KFeSeS [Cc] by r2SCAN+rVV10 → largest atomic moment 3.23 μB, magnetisation 0.00 T
Ru2O5 [Pbam] by r2SCAN meta-GGA → largest atomic moment 0.58 μB, magnetisation 0.00 T, size of the spin polarisation at Fermi level 0.00 %, lead of parallel spins over the best other order -42.6 meV per magnetic atom
Fe3Ge [Pm-3m] by DFT (PBEsol) → largest atomic moment 2.12 μB, magnetisation 1.58 T, size of the spin polarisation at Fermi level 70 %, lead of parallel spins over the best other order 90 meV per magnetic atom; vs lab value: ordered moment = 2.2 μB (for Fe, by magnetisation measurements), saturation moment per atom = 1.65 μB (cubic)
AuRuO2 [R-3m] by r2SCAN meta-GGA → largest atomic moment 0.71 μB, magnetisation 0.23 T, size of the spin polarisation at Fermi level 100 %, lead of parallel spins over the best other order 144 meV per magnetic atom
AgCrVO4 [Pma2] by r2SCAN+U (remark: the magnetic order is undecided) → largest atomic moment 2.36 μB, magnetisation 0.12 T, size of the spin polarisation at Fermi level 6 %, lead of parallel spins over the best other order -3 meV per magnetic atom
Ni3VO5 [C2/m] by r2SCAN+U → largest atomic moment 1.70 μB, magnetisation 0.06 T, lead of parallel spins over the best other order -58 meV per magnetic atom
FeSb3O6 [P2_1/c] by r2SCAN+U+rVV10 → largest atomic moment 3.87 μB, magnetisation 0.00 T, lead of parallel spins over the best other order -215 meV per magnetic atom
Mg4V3O7 [C2/m] by r2SCAN+U → largest atomic moment 2.20 μB, magnetisation 0.00 T, lead of parallel spins over the best other order -235 meV per magnetic atom